Simulation summary

We ran Stillinger-Weber (force field) on HgZnS2 (#156) (-3% biaxial strain in the (0001) plane) and found that its volume is 21.6 Å^3/atom.
When rhombohedral sodium nickel dioxide is calculated with DFT (r2SCAN), the volume is 9.7 Å^3/atom. As measured, NaNiO2 (C2/m) has a volume of 9.98 Å³/atom (diffraction).
When Sc2In2BN5 (#8) is calculated with PET-OMat-S+D3(BJ) (machine-learned potential), the volume is 12.2 Å^3/atom.
We ran PET-OMat-S (machine-learned potential) on Ba2TiSnO6 (#123) and found that its volume is 13.9 Å^3/atom.
We ran DFT (PBE) on TaSbO5 (I4mm) (at 5 GPa) and found that its volume is 18.2 Å^3/atom.
We ran DFT (PBE) on double perovskite strontium aluminum tantalate and found that its volume is 12.1 Å^3/atom.
When CaMgTe2 (#156) (+1.2% biaxial strain in the (0001) plane) is calculated with PET-MAD-S 1.6 (machine-learned potential), the volume is 39.2 Å^3/atom.
When Pt2SSe (#187) is calculated with MACE-MPA-0 (machine-learned potential), the volume is 18.5 Å^3/atom.
We ran r2SCAN+rVV10 on NaSn2As2 (#166) and found that its volume is 25.4 Å^3/atom. Measurements on it find a volume of 25.55 Å³/atom (diffraction).
We ran DFT (r2SCAN) on rocksalt stannous selenide and found that its volume is 27.1 Å^3/atom. Experiment gives it a volume of 27.27 Å³/atom (diffraction).
When HfWN2 (#187) is calculated with DFT (PBEsol), the volume is 10.8 Å^3/atom.
When Mo3Ag (#10) (+3% uniaxial strain along [100]) is calculated with RPBE, the volume is 16.6 Å^3/atom.
When Ba2HgZnO4 (#3) (+3% biaxial strain in the (100) plane) is calculated with DFT (PBE), the volume is 19.6 Å^3/atom.
When HfZrSi2 (#11) (+0.5% biaxial strain in the (001) plane) is calculated with CHGNet 0.3.0 (machine-learned potential), the volume is 17.5 Å^3/atom.
We ran MACE-MPA-0 (machine-learned potential) on BaCuSnO4 (#107) and found that its volume is 14.0 Å^3/atom.
We ran DFT (PBE) on GeSi2O6 (C222) (-0.8% uniaxial strain along [001]) and found that its volume is 14.9 Å^3/atom.
When Pt5Ni3Ge2Si6 (#6) (+0.75% uniaxial strain along [100]) is calculated with DFT (PBE), the volume is 14.7 Å^3/atom.
When TaNBr (#164) is calculated with PBE+D3(BJ), the volume is 17.3 Å^3/atom.
We ran AM05 on LaNaO2 (#166) (at 10 GPa) and found that its volume is 18.1 Å^3/atom.
When fluorite-type SrCl2 (Fm-3m) (-1% biaxial strain in the (001) plane) is calculated with DFT (PBE), the volume is 28.7 Å^3/atom. In the lab, unstrained SrCl2 (Fm-3m) shows a volume of 28.23 Å³/atom (diffraction).
We ran SevenNet-l3i5 (machine-learned potential) on WMo3 (#10) (-1.2% uniaxial strain along [001]) and found that its volume is 16.0 Å^3/atom.
We ran DFT (PBE) on Sn3Si5 (#15) and found that its volume is 25.7 Å^3/atom.
We ran SevenNet-0 (machine-learned potential) on Nb2TiO6 (#164) and found that its volume is 10.2 Å^3/atom.
We ran PBE+U on Ca7Co2VO12 (R32) and found that its volume is 11.9 Å^3/atom.